DFT results

Calculations on CoAgO4 (Amm2) with rev-vdW-DF2 yield an atomic volume of 10.3 Å³ per atom.
With PBEsol, we obtain for orthorhombic RuCo2NiSi8 (Pmmm, #47) (biaxially strained by -0.75% in the (001) plane) an atomic volume of 13.1 Å³ per atom.
With WC, we obtain for 3C-SiC (+2.4% uniaxial deformation along [001]) an atomic volume of 10.5 Å³ per atom. As measured, unstrained SiC (F-43m) has a volume of 10.35 Å³/atom (diffraction).
With PBE, we obtain for Fe3Co2Ni (P4/mmm) an atomic volume of 11.6 Å³ per atom.
Calculations on Pb3C2Ge (P3m1) with r2SCAN yield an atomic volume of 22.9 Å³ per atom.
With rigid-ion Morse (force field), we obtain for rhombohedral LiAlO2 (R-3m, #166) an atomic volume of 9.9 Å³ per atom. Measurements on LiAlO2 (P41212) find a volume of 10.43 Å³/atom (345 K, diffraction).
Calculations on monoclinic InGa2AlP4 (Cm, #8) with GFN1-xTB (tight binding) yield an atomic volume of 22.9 Å³ per atom.
With PBEsol, we obtain for monoclinic HfCoPt2Si4 (Pm, #6) an atomic volume of 14.4 Å³ per atom.
With SevenNet-0 (machine-learned potential), we obtain for rhombohedral YMnO3 (R3, #146) (remark: not the ground state) an atomic volume of 12.1 Å³ per atom. As measured, YMnO3 (P63cm) has a volume of 12.52 Å³/atom (200 K, diffraction).
With r2SCAN, we obtain for Sc5InAlN7 (Cm) (-0.8% biaxial strain in the (001) plane) an atomic volume of 11.1 Å³ per atom.
With PBEsol, we obtain for CuAu-ordered AlGaAs2 (P-4m2) an atomic volume of 22.8 Å³ per atom.
Calculations on cubic La3Mg (Pm-3m, #221) with optB88-vdW yield an atomic volume of 34.7 Å³ per atom.
With LDA, we obtain for wurtzite BN (biaxially strained by +2% in the (0001) plane) an atomic volume of 6.0 Å³ per atom. As measured, unstrained BN (F-43m) has a volume of 5.91 Å³/atom (diffraction).
With rev-vdW-DF2, we obtain for TaReS2Se2 (P-6m2) an atomic volume of 19.9 Å³ per atom.
With MACE-MPA-0+D3(BJ) (machine-learned potential), we obtain for trigonal YAl2N3 (P3m1, #156) an atomic volume of 12.9 Å³ per atom.
With PET-MAD-S 1.6 (machine-learned potential), we obtain for monoclinic TaMo5N6 (C2/m, #12) (+1.2% uniaxial deformation along [010]) an atomic volume of 10.2 Å³ per atom.
With GFN1-xTB (tight binding), we obtain for Co4GeSi3 (R3) an atomic volume of 11.6 Å³ per atom.
With PET-OMat-S (machine-learned potential), we obtain for monoclinic Pt3CoSi4 (Pm, #6) an atomic volume of 14.4 Å³ per atom.
With TPSS, we obtain for Cu3Au-type PtNi3 (under an applied pressure of 6 GPa) an atomic volume of 11.6 Å³ per atom.
Calculations on monoclinic Mg4PdZn (C2/m, #12) (+0.5% uniaxial deformation along [010]) with PBE yield an atomic volume of 18.7 Å³ per atom.
Calculations on GeBi2Sb2S7 (P3m1) with rev-vdW-DF2 yield an atomic volume of 24.3 Å³ per atom.
With MACE-MPA-0 (machine-learned potential), we obtain for trigonal Cs2PdC2 (P-3m1, #164) an atomic volume of 29.9 Å³ per atom. As measured, it has a volume of 29.02 Å³/atom (diffraction).
With PBE, we obtain for tetragonal La2MoO6 (I-42m, #121) an atomic volume of 16.8 Å³ per atom. Experimentally, La2MoO6 (I-42m) has a volume of 14.85 Å³/atom (diffraction).
Calculations on Ba3ZrTi2O9 (P-3m1) with PBE yield an atomic volume of 13.9 Å³ per atom.
Calculations on HfSSe (P3m1) with r²SCAN+rVV10 yield an atomic volume of 23.7 Å³ per atom.
With GFN1-xTB (tight binding), we obtain for famatinite-type Ga3AlAs4 (biaxially strained by +0.5% in the (100) plane) an atomic volume of 23.5 Å³ per atom.
With r²SCAN+rVV10, we obtain for orthorhombic In3GaPSb3 (Pmm2, #25) an atomic volume of 30.7 Å³ per atom.
Calculations on monoclinic FeNiP2Br2 (Pm, #6) with PBEsol yield an atomic volume of 16.7 Å³ per atom.
With PBE, we obtain for triclinic SnPbTeSe (P1, #1) an atomic volume of 32.5 Å³ per atom.
With PBEsol, we obtain for B2 CoAl an atomic volume of 11.2 Å³ per atom.
Calculations on rhombohedral Sc3Al2N5 (R-3m, #166) (biaxially strained by -4.5% in the (0001) plane) with PBE yield an atomic volume of 9.6 Å³ per atom.
Calculations on monoclinic Ag3SnP7 (P2_1/m, #11) (biaxially strained by +1% in the (001) plane) with r2SCAN yield an atomic volume of 20.3 Å³ per atom. In the lab, unstrained Ag3SnP7 (P21/m) shows a volume of 19.82 Å³/atom (diffraction).